Simulation summary

Compound, Space group, Case, Functional, Remark, Formation energy [eV/atom], experimental value
NbTeSe, -, atomically thin sheet, DFT-LDA, doubtful: it includes the strain energy of another functional's geometry, -0.6, -
cubic perovskite PbSnO3, "Pm-3m, No. 221", -, BLYP, -, -1.3, -
W2Ag, "Cmmm, No. 65", -, DFT (PBEsol), doubtful: it includes the strain energy of another functional's geometry, 0.5, -
HfTiO4, "P-4m2, No. 115", -, MS2, doubtful: it includes the strain energy of another functional's geometry, -3.2, "HfTiO4 (orthorhombic alpha-PbO2 type, disordered, Pbcn): formation enthalpy = -2034 kJ/mol (powder, 298 K, oxide-melt solution calorimetry with tabulated oxide enthalpies)"
SbBiSeTe2, "R3m, No. 160", -, PBEsol+D3(BJ), doubtful: it includes the strain energy of another functional's geometry, -0.2, -
ScGaSe2Te, "R3m, No. 160", -, vdW-DF-C09, doubtful: it includes the strain energy of another functional's geometry, -1.0, -
CO2, P3221, -, DFT (PBEsol), -, -0.9, -
SnZn3O4, "Cm, No. 8", -, DFT-LDA, doubtful: it includes the strain energy of another functional's geometry, -1.5, -